{"compound": "rhombohedral SbGaSeTe2", "space_group": "R3m", "method": "DFT (LDA)", "D(E) averaged from about 0.2 eV below to about 0.2 eV above EF [states/eV per atom]": 0.196, "elastic stiffness constant C11 [GPa]": 58.61, "elastic stiffness constant C12 [GPa]": 52.57, "elastic stiffness constant C13 [GPa]": 23.75, "elastic stiffness constant C33 [GPa]": 42.88, "elastic stiffness constant C44 [GPa]": -3.92}
{"compound": "chalcopyrite MgSiN2", "space_group": "I-42d", "system": "+3% uniaxial strain along [110], other dimensions held", "method": "DFT-PBE", "calculated VBM–CBM gap [eV]": 3.5, "measured": "unstrained MgSiN2 (wurtzite-type superstructure, orthorhombic, Pna21): band gap = 5.6 eV (powder, X-ray absorption and emission spectroscopy)"}
{"compound": "cubic LaAlO3", "space_group": "Pm-3m", "system": "+1.5% biaxial strain in the (110) plane", "method": "PET-OMat-S (machine-learned potential)", "E(ε) − E(0) [meV per atom]": 6.267, "mean in-plane stress (negative in compression) [GPa]": 5.901}
{"compound": "tetragonal ordered Ni3Ge0.5Si0.5", "space_group": "P4/mmm", "system": "-2% (001) biaxial strain", "method": "DFT-PBEsol", "a-axis lattice constant [Å]": 3.424, "lattice parameter c [Å]": 7.135, "ρ [g/cm3]": 8.990, "mean distance to the closest neighbouring atom [Å]": 2.421, "shortest Si nearest-neighbour distance [Å]": 2.421, "d_max from Si to its first coordination shell [Å]": 2.441}